DFT results

| crystal | symmetry | case | functional | remark | mean atomic volume [Å³/atom] | lab value |
|---|---|---|---|---|---|---|
| tetragonal Fe2 Ni3 Pt3 | P-4m2, no. 115 | -2% biaxial strain in the (001) plane | PBEsol | - | 12.3 | - |
| rhombohedral C1 Hf1 N1 Ti1 | R3m, no. 160 | +3% uniaxial strain along [0001] | PBE | - | 11.2 | - |
| hexagonal Cl3 Cs1 Pd1 | P63/mmc, no. 194 | - | PET-OMat-S (machine-learned potential) | - | 30.1 | - |
| tetragonal Ga1 O6 Ta1 Ti1 | P42nm, no. 102 | at 7.5 GPa | PBEsol | - | 10.4 | - |
| β-titanium | - | - | LDA | - | 15.9 | volume = 17.68 Å³/atom (298 K, diffraction) |
| tetragonal Ba1 Hf2 O6 Sn1 | P4/mmm, no. 123 | - | r2SCAN | - | 14.3 | - |
| orthorhombic iron(III) tantalate | Cmmm, no. 65 | - | r2SCAN | not the ground state | 11.2 | - |
| rhombohedral Ga1 In1 O3 | R-3, no. 148 | +1.2% biaxial strain in the (0001) plane | PBEsol | - | 11.3 | unstrained Ga1 In1 O3 (P63/mmc): volume = 11.42 Å³/atom (diffraction) |
| cubic Ge4 Si3 Ti1 | P-43m, no. 215 | - | PET-OMat-S (machine-learned potential) | - | 23.2 | - |
| tetragonal Co2 Fe3 Mn3 | P-4m2, no. 115 | - | PBEsol | doubtful | 11.0 | - |
| BaCaZr2O6 | I-42m | - | MACE-MPA-0+D3(BJ) (machine-learned potential) | - | 14.2 | - |
| monoclinic Hf3 S8 V1 | P2/m, no. 10 | - | PBE+D3(BJ) | - | 20.4 | - |
| monoclinic Al2 Ga1 N4 Sc1 | Cm, no. 8 | - | SevenNet-l3i5 (machine-learned potential) | - | 11.9 | - |
| Ru2CoNiSi8 | C2/m | +2% biaxial strain in the (001) plane | r2SCAN | - | 14.0 | - |
| tetragonal Fe2 Ni9 Pt1 | P4/mmm, no. 123 | - | RPBE | - | 11.8 | - |
| Pt2TeSe3 | P2/m | - | r2SCAN+D3(BJ) | - | 21.8 | - |
| orthorhombic Al1 In1 N4 Sc2 | Pmmm, no. 47 | at 5 GPa | PET-MAD-S 1.6 (machine-learned potential) | - | 10.7 | - |
| trigonal N2 Nb1 Ta1 | P3m1, no. 156 | at 2.5 GPa | PET-OMat-S (machine-learned potential) | - | 13.2 | - |
| hexagonal C1 F1 K1 O3 Sr1 | P-6m2, no. 187 | - | PBE | - | 16.7 | volume = 16.07 Å³/atom (293 K, diffraction) |
| rhombohedral Al1 N2 Sc1 | R-3m, no. 166 | - | MACE-MPA-0+D3(BJ) (machine-learned potential) | - | 9.7 | - |
| trigonal tin dioxide | P3221, no. 154 | - | PBE | - | 18.0 | SnO2 (P42/mnm): volume = 11.92 Å³/atom (diffraction) |
| monoclinic HfO2 | P21/c | - | BLYP | - | 12.1 | volume = 11.53 Å³/atom (diffraction) |
| tetragonal Cd1 O2 Pb1 | P4mm, no. 99 | - | MACE-MPA-0+D3(BJ) (machine-learned potential) | - | 17.9 | - |
| hexagonal Ir1 Ru1 | P-6m2, no. 187 | - | rSCAN | - | 13.8 | - |
| monoclinic Al1 Ga1 O6 Sc2 | Cm, no. 8 | - | SevenNet-0 (machine-learned potential) | - | 11.9 | - |
| trigonal As1 Br1 Cd1 Si1 | P3m1, no. 156 | - | rev-vdW-DF2 | - | 27.6 | - |
| monoclinic As1 Ga2 P1 | Cm, no. 8 | -1% biaxial strain in the (100) plane | MACE-MPA-0 (machine-learned potential) | - | 21.9 | - |
| hexagonal Al2 N1 P1 | P-6m2, no. 187 | - | rVV10 | - | 17.6 | - |
| TiTaSe4 | P-3m1 | - | r2SCAN+rVV10 | - | 22.1 | - |
| rutile tungsten dioxide | - | -3% biaxial strain in the (001) plane | LDA | - | 10.5 | unstrained WO2 (P21/c): volume = 11.09 Å³/atom (diffraction) |
| rhombohedral Al1 Mg1 | R-3m, no. 166 | -1% uniaxial strain along [1-100] | PET-OMat-S (machine-learned potential) | - | 19.3 | - |
| monoclinic Ga1 N3 Sc1 Y1 | C2/c, no. 15 | - | r2SCAN | - | 12.0 | - |